formula & space group & case & lab value & method & remark & result \\
\hline
La4H9 & P4/mmm & - & - & r2SCAN+rVV10 & - & largest principal plasma frequency 3.33 eV; difference between the maximum and minimum plasma frequencies 2.14 eV \\
Rb2Ni3Se4 & Fmmm & - & - & derived from perturbation theory for the dielectric response (r2SCAN) & - & greatest of the three principal refractive indices 2.88; average Ni BEC 0.02 e \\
TaC & P63/mmc & - & TaC (Fm-3m): formation enthalpy = -146.5 kJ/mol, or -0.7592 eV/atom (298 K) & DFT (r2SCAN) & - & ΔEf -0.68 eV/atom \\
SrRu2Si2 & I4/mmm & - & - & linear response in PBEsol & - & EPC constant λ 0.23 \\
sulvanite Cu3NbSe4 & - & - & - & hybrid DFT (HSE06) & without LO-TO splitting & highest-frequency Γ mode without LO–TO splitting 322 cm⁻¹ \\
NbCd3 & Pm-3m & - & - & linear response in PBEsol & - & EPC constant λ 0.14 \\
Na3HgTl & R3m & - & - & DFT-PBEsol & - & ρel-ph (T = 300 K, lowest-resistivity direction) 28.28 μΩ-cm; resistivity anisotropy ρ_max/ρ_min 2.32; phonon-limited electrical resistivity at 77 K from the Ziman formula 8.44 μΩ-cm; relative temperature coefficient of the electron-phonon resistivity, d(ln ρ)/dT, at room temperature 0.34 % per K; Drude relaxation time at room temperature 7.2 fs; DFT-PBEsol intraband plasma frequency 4.40 eV \\
L21 Ru2FeSn & - & - & ordered moment = 3.16 μB (for Fe, at 15 K, by neutron diffraction, on a powder), saturation moment per atom = 0.825 μB (Heusler, 77 K, in a field of 7 kOe) & DFT (r2SCAN) & - & maximum local moment m_max 3.35 Bohr magnetons; magnetic polarization J 0.86 T; absolute DOS spin polarization at EF 8 %; ferromagnetic stabilization energy relative to the lowest competing magnetic order 45 meV per magnetic atom \\
Na2SiO3 & Cmc21 & - & - & r2SCAN+rVV10 & - & frequency of the lowest Γ-point optical mode 140 cm⁻¹; highest zone-centre vibrational frequency including the LO shift 1111 cm⁻¹ \\
BaN2 & C2/c & - & - & r2SCAN+D3 & - & difference between the maximum and minimum plasma frequencies 2.61 eV \\
Ti3O3N2 & Cmcm & - & - & hybrid DFT (HSE06) & - & calculated Eg 2.73 eV \\
NaNbSe2 & P63/mmc & - & - & hybrid DFT (HSE06) & - & calculated minimum direct band gap 1.60 eV; mass density 5.64 g cm⁻³; energy above the lowest-energy combination of other phases -32 meV per atom \\
fluorite-type AuGa2 & - & - & - & r2SCAN, from the optical spectrum & - & intraband plasma frequency 7.73 eV \\
CsAcO2 & P63/mmc & - & - & DFT (r2SCAN) & - & mass density 7.13 g cm⁻³; energy above the lowest-energy combination of other phases -66 meV per atom; atomization energy per atom 5.21 eV/atom \\
ScRh3 & Pm-3m & - & formation enthalpy = -206.8 kJ/mol (powder, direct synthesis calorimetry) & DFT (r2SCAN) & - & ΔEf -0.65 eV/atom \\
PdBeH & P4/mmm & - & - & DFT (r2SCAN) & - & mass density 7.35 g cm⁻³; energy above the lowest-energy combination of other phases 373 meV per atom; Fermi-level density of states 0.26 per eV per atom \\
Rb2Li3GaO4 & Ibam & - & - & DFT (r2SCAN) & - & mass density 4.00 g cm⁻³; energy above the lowest-energy combination of other phases -33 meV per atom; atomization energy per atom 3.98 eV/atom \\
CaWO4 & I41/amd & - & - & hybrid DFT (HSE06) & - & calculated Eg 6.02 eV \\
Y2P & R-3m & - & - & DFT (r2SCAN) & - & mean atomic volume 27.7 Å³/atom \\
CsCuH2 & C2/c & temperature: 600, bands: hse06, doping: 21 & - & Boltzmann transport at a constant relaxation time (r2SCAN's bands fitted to HSE06's, with spin-orbit coupling) & - & n-type Seebeck coefficient S (CRTA, n = 10²¹ cm⁻³, T = 600 K) -54 μV K⁻¹; electron conductivity effective mass at n = 10²¹ cm⁻³ and 600 K 0.57 m_0; Nv*K* (n-type, n = 10²¹ cm⁻³, T = 600 K) 2.1; n-type PF_max (600 K, τ = 10 fs) 14.5 μW/(cm K²); doping-optimised n-type power factor along the most favourable axis at 600 K for a 10 fs scattering time 18.7 μW/(cm K²); n-type PF_best/PF_worst at 600 K and the optimal doping for the best axis 1.7 \\
ilmenite AgSbO3 & R-3 & - & AgSbO3 (Fd-3m): volume = 13.44 Å³/atom (298 K, diffraction) & hybrid DFT (HSE06) & - & mean atomic volume 14.0 Å³/atom \\
AgTiF5 & Immm & - & - & DFT (r2SCAN) & - & low-frequency dielectric constant 17.5 \\
half-Heusler MgCuSb & - & - & - & DFT (r2SCAN) & - & lowest principal value of ρe-ph at room temperature from the r2SCAN functional 25.88 μΩ-cm; ρ_max/ρ_min over crystal directions in r2SCAN 1; phonon-limited resistivity at 77 K from the Ziman formula (r2SCAN) 4.33 μΩ-cm; relative temperature coefficient of the electron-phonon resistivity, d(ln ρ)/dT, at room temperature 0.36 % per K; τ_Drude (300 K, r2SCAN) 39.6 fs; ħω_p (r²SCAN) 2.18 eV \\
NaB5C & P4mm & - & - & GW (G0W0@r2SCAN) & - & calculated Eg 2.41 eV \\
CaZnBeN2 & P3m1 & - & - & DFT (r2SCAN) & - & optical dielectric constant calculated with r2SCAN 5.89 \\
CsRh2Sb2 & I4/mmm & - & - & r2SCAN+rVV10 & - & mass density 7.07 g cm⁻³; energy above the lowest-energy combination of other phases -51 meV per atom; atomization energy per atom 4.17 eV/atom; Fermi-level density of states 0.29 per eV per atom \\
Cs2NiI4 & P4/mmm & - & - & r2SCAN+rVV10 & - & mean atomic volume 48.4 Å³/atom \\
Tl2SrCl4 & I4/mmm & - & - & r2SCAN+rVV10 & - & ΔEf -1.91 eV/atom \\
As4SeS4 & C2/c & - & - & hybrid DFT (HSE06) & - & calculated Eg 2.00 eV \\
BaNb5O8 & P4/m & - & - & DFT (r2SCAN) & - & mean atomic volume 12.9 Å³/atom \\
Ca2Ti3O8 & Cmm2 & - & - & DFT (r2SCAN) & - & ΔEf -3.36 eV/atom \\
Tl2GeI4 & P21212 & - & - & DFT (r2SCAN) & - & optical dielectric constant calculated with r2SCAN 6.08 \\